Simulation summary

When Mg<sub>2</sub>Zn<sub>2</sub>S<sub>3</sub>Se (No. 123) is calculated with HSE06, the volume is 17.6 Å³ per atom. When a neutral vacant Ni site (Va<sub>Ni</sub>) in HNiOF (No. 160) (calculated in a cell of 28 atoms) is calculated with PBEsol, the calculated widest gap near the Fermi level is 0.556 eV and the calculated gap between filled and empty levels is 0.079 eV. We ran r2SCAN on a (001)-oriented Ta<sub>2</sub>RuSi<sub>2</sub> surface (No. 12) (7.9-Å-thick slab) and found that its mean distance to the nearest neighbour is 2.457 Å, its distance between the film's outermost nuclei is 6.533 Å and its shortest distance between two atoms is 2.268 Å. Experimentally, SrZn2P2 (P-3m1) has an ionisation energy of 5 eV (powder, photoelectron yield spectroscopy). We ran HSE06 on a (11-20)-oriented SrZn<sub>2</sub>P<sub>2</sub> surface (No. 164) (4.0-Å-thick slab) and found that its ionization potential is 4.51 eV. When the (110) surface of V3W (Fm-3m) (4.3 Å film) is calculated with HSE06, the density of states within about 0.2 eV of the Fermi level is 1.131 states/eV per atom. When the neutral H interstitial (H<sub>i</sub>) in CdZn<sub>2</sub>SSe<sub>2</sub> (No. 119) (30-atom host supercell, chemical potentials taken from the elemental phases) is calculated with r2SCAN+D3(BJ) (remark: doubtful: it includes the strain energy of another functional's geometry), the defect formation energy is 2.05 eV. When BaMg2Au4Zn (R-3m) is calculated with PET-OMAD-S (machine-learned potential), the shear modulus (Hill average) is 19.07 GPa, the Young's modulus (Hill average) is 51.99 GPa, the elastic constant C11 is 102.3 GPa, the elastic constant C12 is 55.50 GPa, the elastic constant C13 is 43.27 GPa and the elastic constant C33 is 85.61 GPa. When CdZn<sub>2</sub>Te<sub>3</sub> (No. 36) is calculated with bond-order (force field), the volume is 29.4 Å³ per atom. When a (11-20)-oriented RbTlI<sub>2</sub> surface (No. 160) (14.7-Å-thick slab) is calculated with vdW-DF-cx (remark: doubtful: it includes the strain energy of another functional's geometry), the surface energy is 0.21 J/m². We ran rev-vdW-DF2 on neutral antisite Sc on the La sublattice (Sc<sub>La</sub>) in LaScPd<sub>6</sub> (No. 123) (32-atom host supercell, chemical potentials taken from the elemental phases) (remark: doubtful: it includes the strain energy of another functional's geometry) and found that its defect formation energy is -0.42 eV. We ran LDA on a neutral In vacancy (6-fold site) in In3Ga3S8 (Imm2) (28-atom cell) and found that its density of states within about 0.4 eV of the Fermi level is 0.102 states/eV per atom. When a (100)-oriented ThPt<sub>2</sub>B<sub>2</sub>C surface (No. 139) (5.7-Å-thick slab) is calculated with r2SCAN+SOC (remark: doubtful: it includes the strain energy of another functional's geometry), the surface energy is 2.16 J/m².